Calculations on LiNi2Si (Fm-3m) with PET-OMat-S (machine-learned potential) yield a bulk elastic modulus of 154 GPa.

With PET-OMAD-S (machine-learned potential), we obtain for hexagonal WSiC$_2$ (P6$_3$mc) a bulk elastic modulus of 225 GPa.

With DFT-LDA, we obtain for tetragonal Zn$_2$MgSe$_3$ (I$\bar{4}$m2) a bulk elastic modulus of 64 GPa.

Calculations on trigonal Al$_3$Rh$_2$Co (P$\bar{3}$m1) with DFT (PBEsol) yield a bulk elastic modulus of 206 GPa.

Experiment gives ScN (Fm-3m) a bulk modulus of 221 GPa (powder, synchrotron XRD in a diamond anvil cell to 53.9 GPa). Calculations on h-scandium mononitride with DFT (PBEsol) yield a bulk elastic modulus of 172 GPa.

Calculations on rhombohedral CaCN$_2$ (calcium cyanamide) (R$\bar{3}$m) (+1.6% (0001) biaxial strain) with DFT (PBEsol) yield a bulk elastic modulus of 68 GPa.

With DFT (PBEsol), we obtain for B2AsSb (P-4m2) (+1.2% biaxial strain in the (001) plane) a bulk elastic modulus of 111 GPa.

Calculations on rhombohedral ordered In$_{0.25}$Al$_{0.75}$P (R3m) with PET-OMAD-S (machine-learned potential) yield a bulk elastic modulus of 78 GPa.